{"compound": "Sc4RhGa3", "system": "(110)-oriented film, ~9 Å thick, outermost Ga replaced by Sn", "method": "r²SCAN", "WF [eV]": 4.25}
{"compound": "epsilon-indium(II) selenide", "experiment": "band gap = 1.31 eV (4 K, near-band-edge photoluminescence peak)", "method": "HSE", "computed width of the largest electronic gap close to EF [eV]": 1.173, "computed gap between the highest occupied and lowest unoccupied levels [eV]": 1.173}
{"compound": "GaAl2N2P", "space_group": "P3m1, #156", "method": "PET-OMAD-S (machine-learned potential)", "average volume per atom [Å^3/atom]": 13.6}
{"compound": "Zr2VC", "space_group": "P63/mmc, #194", "method": "HISS", "computed energy band gap [eV]": 0.00}
{"compound": "ThIrSi3", "space_group": "I4mm, #107", "system": "(100) facet, slab thickness = 8.5 Å", "method": "TASK", "electronic DOS in a window of about ±0.2 eV centered on the Fermi energy [states/eV per atom]": 0.266}
{"compound": "ordered CuIn0.5Al0.5O2", "space_group": "Imm2, #44", "system": "Ga_{In} defect, 1 of 4 replaced", "method": "r²SCAN", "cell parameter a [Å]": 3.022, "cell length b [Å]": 22.75, "unit cell dimension c [Å]": 5.319, "doped-site bond distance d_avg, averaged over the 6 nearest neighbours [Å]": 2.020, "per-atom volume change ΔV/V0 [%]": -2.806}
{"compound": "TiVGe", "space_group": "I4/mmm, #139", "system": "(001) facet, slab thickness = 13.8 Å", "method": "GGA-PBEsol", "electronic DOS in a window of about ±0.2 eV centered on the Fermi energy [states/eV per atom]": 0.817}
{"compound": "ordered In0.75Ga0.25As0.875Sb0.125", "space_group": "Cm, #8", "system": "neutral Sb_{In} defect (site 3 of 6), 48-atom supercell, elemental reference states", "method": "HSE", "remark": "doubtful: it includes the strain energy of another functional's geometry", "energy of formation [eV]": 2.19}
{"compound": "TaW3Mo3N7", "space_group": "Cm, #8", "system": "Cr_{Mo} defect (site 1 of 3), 1 of 9 replaced", "method": "GGA-PBEsol", "electronic DOS in a window of about ±0.4 eV centered on the Fermi energy [states/eV per atom]": 0.469, "spin polarization near the Fermi level [%]": 4.77, "net spin magnetization integrated over the cell [μ_B]": 2.286, "maximum local spin moment [μ_B]": 1.856}
{"compound": "Ca2CdAs2", "space_group": "Cmc21, #36", "system": "(010) facet, slab thickness = 16.2 Å", "method": "r²SCAN", "surface energy per unit area [J/m^2]": 0.83}
{"compound": "HgIn2PbCl4", "space_group": "C2/m, #12", "system": "(010) facet, slab thickness = 6.5 Å", "method": "HSE", "computed energy band gap [eV]": 2.54}
{"compound": "Sc6SnSe5", "space_group": "C2/m, #12", "system": "Ta_{Sc} defect (site 1 of 2), 1 of 24 replaced", "method": "r²SCAN+rVV10", "electronic DOS in a window of about ±0.4 eV centered on the Fermi energy [states/eV per atom]": 0.509}